Simulation summary

PET-OMAD-S (machine-learned potential) gives Al6As3P2Sb (space group Cm) a longitudinal acoustic velocity (polycrystalline average) of 5.801 km/s, a shear sound speed (polycrystalline) of 3.210 km/s and an elastic Debye temperature θ_D of 374.7 K.

rev-vdW-DF2 gives a neutral Bi vacancy in rucklidgeite (PbBi2Te4) (space group R-3m) (28-atom cell) a calculated largest gap near E_F of 0.654 eV and a calculated energy separation between the highest filled and lowest empty states of 0.000 eV. Measurements on PbBi2Te4 (R-3m) find a band gap of 0.23 eV (an indirect gap, at 17 K, by angle-resolved photoemission, on a single crystal).

PBEsol predicts that the AlB2Fe2 MAB phase(100) surface (thickness t = 8.7 Å) has an electron work function of 4.94 eV.

SevenNet-l3i5 (machine-learned potential) predicts that a neutral missing oxygen atom (v_O) in 2H-copper gallium oxide (32-site supercell, all Δμ = 0 relative to the elemental phases) has an E_f of 4.63 eV.

PBE gives AlAs6Ga4In (space group C222) (remark: doubtful: the gap is so narrow that the bands may be inverted) a m_e* of 0.02 m0.

LDA predicts that the cubic germanium telluride(100) surface (thickness t = 12.0 Å) has a conduction band minimum below the vacuum level of 4.00 eV. As measured, GeTe (R3m) has an electron affinity of 4.2 eV (2e+20 carriers per cm³, from Al-Al2O3-GeTe junction, tunnelling).

rev-vdW-DF2 predicts that ordered HfSi0.5Ge0.5Te4 (space group Cm) has a V/N of 29.7 Å3/atom.

PBE gives the BCZr2(10-10) surface (space group R-3m) (thickness t = 3.9 Å) a mean nearest-neighbor separation of 2.280 angstrom, a slab thickness between the outermost nuclei of 2.844 angstrom and a minimum interatomic distance of 2.137 angstrom.